Computed values

At the AM05 level, CaCrO<sub>6</sub>Y<sub>2</sub> in #148 (biaxially strained by -2% in the (0001) plane) shows a net magnetization of 0.20 Bohr magnetons per atom. At the PBEsol level, Ge<sub>2</sub>S<sub>6</sub>ScTa in #225 shows a density of electronic states g(E) within roughly 0.2 eV on either side of the Fermi level of 0.348 states/eV per atom. At the B3LYP level, MoSSe in #187 (pressure: 3 GPa) shows a calculated electronic band gap of 1.51 eV. When MoSSe (P3m1) is measured, the optical gap is 1.78 eV (film, 1 layer, 0 K, photoluminescence of the neutral exciton). At the PBEsol level, Ge<sub>3</sub>N<sub>8</sub>Zr<sub>3</sub> in #44 shows a V/N of 12.1 Å3/atom. At the SevenNet-0+D3(BJ) (machine-learned potential) level, tetragonal barium titanate (ε_[001] = +2.4%, uniaxial) shows a V/N of 13.3 Å3/atom. When unstrained BaTiO3 (P4mm) is measured, the volume is 12.85 Å³/atom (diffraction). According to GLLB-SC, Mo<sub>2</sub>O<sub>12</sub>TeW in #75 (biaxially strained by -1.5% in the (100) plane) (remark: doubtful) has an effective mass of electrons of 0.37 mₑ. According to PBE, ZrMg3 in Pm-3m (on the lattice of ZrCd3) has an average distance from each atom to its closest neighbor of 3.131 Å and an average nearest-neighbor distance at the 12-coordinate Mg site of 3.131 Å. According to SevenNet-0 (machine-learned potential), ordered RuGe<sub>0.25</sub>Si<sub>0.75</sub> in #146 has a c<sub>44</sub> of 33.67 GPa. At the rSCAN level, In₂GaAlS₆ in No. 187 shows an effective mass of electrons of 0.15 mₑ. According to GFN1-xTB (tight binding), hexagonal close-packed ruthenium has a minimum optical phonon frequency ω<sub>min</sub> at the Γ point (imaginary modes negative) of 158.7 cm^-1. At the rev-vdW-DF2 level, a 2D sheet of MoS<sub>6</sub>TaW shows a work function φ of 5.95 eV. According to rVV10, ThCr2Si2-type As<sub>2</sub>LaNi<sub>2</sub> has a density of electronic states g(E) within roughly 0.2 eV on either side of the Fermi level of 0.551 states/eV per atom. At the GFN1-xTB (tight binding) level, AlAs<sub>3</sub>Ga<sub>2</sub> in #44 (biaxially strained by -2% in the (001) plane) shows a V/N of 22.8 Å3/atom. According to PBE, cubic double perovskite Ba<sub>2</sub>CaMoO<sub>6</sub> (biaxially strained by -3% in the (001) plane) has a ρ<sub>calc</sub> of 5.811 g/cm³, an average distance from each atom to its closest neighbor of 2.143 Å, a min. Ba–1NN distance of 2.906 Å, a longest center-to-vertex distance in the Ba coordination polyhedron of 2.977 Å and a strain perpendicular to the (001) plane of 1.817 %. According to PBE+D3, AlCu<sub>6</sub>Ge in #25 (biaxially strained by -1% in the (100) plane) has a density of electronic states g(E) within roughly 0.2 eV on either side of the Fermi level of 0.265 states/eV per atom. At the HSE06 level, LaLu<sub>3</sub>O<sub>6</sub> in #156 shows a calculated electronic band gap of 5.50 eV. At the PBEsol level, La<sub>4</sub>LuO<sub>12</sub>Sc<sub>3</sub> in #2 (strained +1.5% in shear between [010] and [100]) shows a strain energy of 0.761 meV/atom and a τ<sub>shear</sub> of 1.212 GPa. At the LDA level, Sr3CdF8 in Pm-3m shows a hole effective mass m<sub>h</sub>* harmonically averaged over directions of 3.723 mₑ. At the r2SCAN level, GaP in R-3m shows a V/N of 20.3 Å3/atom. Experimentally, GaP (F-43m) has a volume of 20.24 Å³/atom (diffraction). At the LDA level, CHf<sub>4</sub>N<sub>4</sub>Zr in #160 (remark: doubtful: it includes the strain energy of another functional's geometry) shows a ΔH<sub>f</sub> of -1.95 eV/atom. According to r²SCAN0, HfO<sub>9</sub>Sr<sub>3</sub>Ti<sub>2</sub> in #123 (pressure: 16 GPa) has a calculated lowest direct bandgap of 4.720 eV. At the SCAN level, Al<sub>3</sub>AsPSb in #156 (ε_[11-20] = -2%, uniaxial) shows a calculated electronic band gap of 0.57 eV. According to r2SCAN, a sheet of Ga6SSe2Te6 (remark: doubtful) has a work function φ of 5.16 eV. According to EAM (force field), Fe<sub>2</sub>NiPt in #47 (biaxially strained by +2% in the (001) plane) has a strain energy of 7.261 meV/atom and an average in-plane stress (σ<sub>xx</sub> + σ<sub>yy</sub>)/2 (tensile > 0) of 4.893 GPa. At the PBEsol level, FeNi in #166 shows a ΔH<sub>f</sub> of 0.01 eV/atom. According to r2SCAN, GeWO5 in I4mm (remark: doubtful: it includes the strain energy of another functional's geometry) has a ΔH<sub>f</sub> of -1.86 eV/atom. According to PBE, a sheet of ZrS2 (remark: without LO-TO splitting) has a highest-frequency Γ mode without LO–TO splitting of 334 cm^-1. At the PBEsol level, ordered SnS<sub>0.5</sub>Se<sub>0.5</sub> in #8 shows an energy relative to the Pmn21 ordering of -0.129 meV/atom. At the rev-vdW-DF2 level, MoReS<sub>3</sub>Se in #156 (ε_[1-100] = -1.5%, uniaxial) shows a calculated electronic band gap of 0.00 eV. At the revTPSS level, stannite Cu<sub>2</sub>GeHgS<sub>4</sub> in #121 (remark: doubtful: the gap is so narrow that the bands may be crossed or inverted) shows a calculated electronic band gap of 0.13 eV. In the lab, Cu2GeHgS4 (high-temperature orthorhombic, Pmn21) shows a band gap of 1.6 eV. At the r2SCAN level, Br<sub>2</sub>H<sub>4</sub>MnO<sub>2</sub> in #12 (ε_[010] = +3%, uniaxial) (remark: not the ground state) shows a net magnetization of 0.56 Bohr magnetons per atom. According to PBEsol+D3(BJ), Ga<sub>2</sub>In<sub>2</sub>PSb<sub>3</sub> in #160 (+2% equibiaxial strain in (0001), other strain components zero) (remark: doubtful: it includes the strain energy of another functional's geometry) has a strain energy of 35.88 meV/atom.